At the r2SCAN level, L12 Pd3Sn shows a longitudinal speed of sound in a polycrystal of 4.711 km/s, a transverse speed of sound in a polycrystal of 2.339 km/s and an elastic Debye temperature of 309.6 K. According to PBEsol, cubic Ru4AlSn3 in Im-3m, cubic has a longitudinal speed of sound in a polycrystal of 5.573 km/s, a transverse speed of sound in a polycrystal of 2.966 km/s and an elastic Debye temperature of 395.8 K. At the PBEsol level, pyrite-type platinum diarsenide shows a longitudinal speed of sound in a polycrystal of 5.098 km/s, a transverse speed of sound in a polycrystal of 2.924 km/s and an elastic Debye temperature of 370.0 K. In the lab, PtAs2 (Pa-3) shows a Debye temperature of 325 K (approximate). At the HISS+SOC level, Li2Ga2SeS3 in C2 shows a longitudinal speed of sound in a polycrystal of 4.962 km/s, a transverse speed of sound in a polycrystal of 2.727 km/s and an elastic Debye temperature of 330.6 K. According to PBEsol, FeAlO4 in P21/c (remark: not the ground state) has a longitudinal speed of sound in a polycrystal of 9.102 km/s, a transverse speed of sound in a polycrystal of 5.041 km/s and an elastic Debye temperature of 806.4 K. At the PBEsol level, Ta10VMo in I4/mmm shows a longitudinal speed of sound in a polycrystal of 4.364 km/s, a transverse speed of sound in a polycrystal of 2.083 km/s and an elastic Debye temperature of 270.8 K. According to PBEsol, cubic AlN (aluminum nitride) in Fm-3m, cubic has a longitudinal speed of sound in a polycrystal of 11.74 km/s, a transverse speed of sound in a polycrystal of 7.439 km/s and an elastic Debye temperature of 1203 K. In the lab, AlN (P63mc) shows a longitudinal speed of sound of 10.72 km/s (typical polycrystalline ceramic, density 3.23 g/cm3) and a transverse speed of sound of 6280 m/s (ceramic). In the lab, AlN (wurtzite, P63mc) shows a Debye temperature of 1150 K. According to SevenNet-l3i5 (machine-learned potential), cubic ordered Mg0.5Zn0.5Sc in Fm-3m, cubic has a longitudinal speed of sound in a polycrystal of 4.643 km/s, a transverse speed of sound in a polycrystal of 2.159 km/s and an elastic Debye temperature of 263.0 K. According to PBEsol, monoclinic TaNb4W in C2/m, monoclinic has a longitudinal speed of sound in a polycrystal of 4.705 km/s, a transverse speed of sound in a polycrystal of 1.926 km/s and an elastic Debye temperature of 251.7 K. At the PBEsol level, orthorhombic AlZrTa in Cmme, orthorhombic shows a longitudinal speed of sound in a polycrystal of 4.285 km/s, a transverse speed of sound in a polycrystal of 1.863 km/s and an elastic Debye temperature of 236.6 K. At the PBEsol level, Ba2CuAgCd2S5 in Cm shows a longitudinal speed of sound in a polycrystal of 3.687 km/s, a transverse speed of sound in a polycrystal of 1.941 km/s and an elastic Debye temperature of 228.4 K. According to MACE-MPA-0 (machine-learned potential), ZrCo3B in Pm-3m has a longitudinal speed of sound in a polycrystal of 6.357 km/s, a transverse speed of sound in a polycrystal of 3.384 km/s and an elastic Debye temperature of 496.2 K. According to PBEsol, orthorhombic ordered Hf0.5Zr0.5GeSb in Imma, orthorhombic has a longitudinal speed of sound in a polycrystal of 4.926 km/s, a transverse speed of sound in a polycrystal of 2.992 km/s and an elastic Debye temperature of 360.3 K. At the MACE-MPA-0 (machine-learned potential) level, cubic HfIn6 in Fm-3m, cubic shows a longitudinal speed of sound in a polycrystal of 3.402 km/s, a transverse speed of sound in a polycrystal of 1.821 km/s and an elastic Debye temperature of 206.0 K. According to MACE-MPA-0 (machine-learned potential), cubic AgLaYAl in F-43m, cubic has a longitudinal speed of sound in a polycrystal of 3.901 km/s, a transverse speed of sound in a polycrystal of 2.093 km/s and an elastic Debye temperature of 234.5 K. According to PET-OMat-S (machine-learned potential), cubic OsPdAs in F-43m, cubic has a longitudinal speed of sound in a polycrystal of 4.765 km/s, a transverse speed of sound in a polycrystal of 2.444 km/s and an elastic Debye temperature of 321.2 K. At the PBEsol level, monoclinic Nb8Ag3Pd in C2/m, monoclinic shows a longitudinal speed of sound in a polycrystal of 5.265 km/s, a transverse speed of sound in a polycrystal of 2.681 km/s and an elastic Debye temperature of 348.5 K. According to r2SCAN, Pt3CdAg in P2/m has a longitudinal speed of sound in a polycrystal of 4.001 km/s, a transverse speed of sound in a polycrystal of 1.830 km/s and an elastic Debye temperature of 242.9 K. At the PBEsol level, Si2TeS3 in C2 shows a longitudinal speed of sound in a polycrystal of 3.807 km/s, a transverse speed of sound in a polycrystal of 2.276 km/s and an elastic Debye temperature of 257.2 K. According to HSE06, monoclinic ordered InBr0.75Cl0.25 in Cm, monoclinic has a longitudinal speed of sound in a polycrystal of 2.002 km/s, a transverse speed of sound in a polycrystal of 1.131 km/s and an elastic Debye temperature of 116.3 K. According to N12, tetragonal Zr2Co in I4/mmm, tetragonal has a longitudinal speed of sound in a polycrystal of 4.865 km/s, a transverse speed of sound in a polycrystal of 2.272 km/s and an elastic Debye temperature of 291.6 K. As measured, Zr2Co (I4/mcm) has a Debye temperature of 260 K (polycrystal, calorimetric, T^3 term of low-temperature specific heat at 9 T). As measured, Zr2Co (tetragonal CuAl2-type, I4/mcm) has a transverse speed of sound of 1.736 km/s (300 K, ultrasonic sound velocity). At the PET-OMat-S (machine-learned potential) level, TaNiCo4 in F-43m shows a longitudinal speed of sound in a polycrystal of 5.091 km/s, a transverse speed of sound in a polycrystal of 2.622 km/s and an elastic Debye temperature of 382.3 K. At the PBEsol level, orthorhombic HfTaNb in Imma, orthorhombic shows a longitudinal speed of sound in a polycrystal of 3.993 km/s, a transverse speed of sound in a polycrystal of 1.614 km/s and an elastic Debye temperature of 202.8 K. Measurements on HfTaNb (alloy, Im-3m) find a Debye temperature of 189 K (calorimetric, relaxation calorimetry). According to PBEsol, cubic BaSrSi in F-43m, cubic has a longitudinal speed of sound in a polycrystal of 3.414 km/s, a transverse speed of sound in a polycrystal of 1.879 km/s and an elastic Debye temperature of 185.0 K.